Calculated properties

RaMg<sub>2</sub>TeS<sub>2</sub> (space group Immm, #71) by PBEsol (remark: without LO-TO splitting) → highest-frequency Γ mode without LO–TO splitting 306 cm⁻¹
Ti<sub>3</sub>Zn (space group P6<sub>3</sub>/mmc, #194) by r2SCAN (remark: without LO-TO splitting) → highest-frequency Γ mode without LO–TO splitting 289 cm⁻¹
InAl<sub>3</sub>Sb<sub>2</sub>P<sub>2</sub> (space group P3m1, #156) by PBEsol (remark: without LO-TO splitting) → highest-frequency Γ mode without LO–TO splitting 425 cm⁻¹
Li<sub>3</sub>Lu<sub>2</sub>ScS<sub>6</sub> (space group P-31m, #162) by r2SCAN (remark: without LO-TO splitting) → highest-frequency Γ mode without LO–TO splitting 379 cm⁻¹
Tc2As3P5 (space group P1) by r2SCAN (remark: without LO-TO splitting) → highest-frequency Γ mode without LO–TO splitting 468 cm⁻¹
Hg<sub>2</sub>Cd<sub>4</sub>S<sub>3</sub>Se<sub>3</sub> (space group P3m1, #156) by HSE06 (remark: without LO-TO splitting) → highest-frequency Γ mode without LO–TO splitting 288 cm⁻¹
BiGaO3 (space group Cm) by SevenNet-0+D3(BJ) (machine-learned potential) (remark: without LO-TO splitting) → highest-frequency Γ mode without LO–TO splitting 624 cm⁻¹
MgTiN<sub>2</sub> (space group I4<sub>1</sub>/amd, #141) by PBEsol (remark: without LO-TO splitting) → highest-frequency Γ mode without LO–TO splitting 590 cm⁻¹
TaIrSi (space group F-43m, #216) by PBEsol (remark: without LO-TO splitting) → highest-frequency Γ mode without LO–TO splitting 288 cm⁻¹
WSnS2Se2 (space group P-3m1), on the lattice of VSnS2Se2 by r2SCAN+rVV10 (remark: without LO-TO splitting) → highest-frequency Γ mode without LO–TO splitting 371 cm⁻¹
PtF<sub>4</sub> (space group Fdd2, #43) by r2SCAN (remark: without LO-TO splitting) → highest-frequency Γ mode without LO–TO splitting 670 cm⁻¹
rhombohedral Sb2Te3 (space group R-3m) by BEEF-vdW (remark: without LO-TO splitting) → highest-frequency Γ mode without LO–TO splitting 161 cm⁻¹ [measured: highest zone-centre phonon = 165 cm⁻¹ (rhombohedral, Raman spectroscopy)]
Al<sub>3</sub>P<sub>2</sub>As (space group C222, #21) by r2SCAN (remark: without LO-TO splitting) → highest-frequency Γ mode without LO–TO splitting 446 cm⁻¹
Ti<sub>2</sub>NiAu (space group P4mm, #99), +1.2% biaxial strain parallel to (100) by r2SCAN (remark: without LO-TO splitting) → highest-frequency Γ mode without LO–TO splitting 295 cm⁻¹
33R-SiC, +3% biaxial strain parallel to (0001) by r2SCAN (remark: without LO-TO splitting) → highest-frequency Γ mode without LO–TO splitting 940 cm⁻¹ [measured: unstrained SiC (3-layer polytype, F-43m): highest zone-centre phonon = 795 cm⁻¹ (Raman)]
tetragonal SiS<sub>2</sub> (space group I-42d, #122) by PET-OMat-S (machine-learned potential) (remark: without LO-TO splitting) → highest-frequency Γ mode without LO–TO splitting 528 cm⁻¹ [measured: SiS2 (bulk chain structure of edge-sharing tetrahedra, Ibam): highest zone-centre phonon = 630 cm⁻¹ (Raman)]